Simulation summary

Q: What does HSE06+D3(BJ) give for C3Se2 (Cmce) (remark: doubtful: it includes the strain energy of another functional's geometry)?
A: The formation energy is 1.0 eV/atom.

Q: What does PBEsol give for La2Ni2SnSiN2 (P4mm)?
A: The bulk modulus is 130 GPa.

Task: estimate the r2SCAN+rVV10 result for OsS2Br12 (C2/m).
Answer: lattice constant a 13.92 Å, lattice constant b 11.19 Å, lattice constant c 6.263 Å, density 4.327 g/cm³, mean distance to the nearest neighbour 2.349 Å and β of the conventional cell 107.4 °

Q: What does PBEsol give for Sr4Ga6O12S (I-43m) (+1.5% (001) biaxial strain)?
A: The volume is 19 Å³/atom.

Q: What does HSE06 give for CaZrN2 (Imma) (remark: doubtful: it includes the strain energy of another functional's geometry)?
A: The energy relative to the R-3m order is 154.5 meV/atom.

Task: estimate the PET-MAD-S 1.6 (machine-learned potential) result for HfPdSi (Pnma).
Answer: volume 16 Å³/atom
Experiment gives it a volume of 16.05 Å³/atom (diffraction).

Task: estimate the MS-B86bl result for the Mn-Co-Fe-Ni compound MnCo3Fe2Ni2 (P-4m2) (with the lattice vectors of MnCo3Pt2Ni2).
Answer: magnetic moment 2.0 μB/atom

Task: estimate the PBEsol result for Cd3Be2Se5 (Imm2) (remark: doubtful).
Answer: mean electronic relative permittivity 7.208 and long-wavelength refractive index (mean over directions) 2.685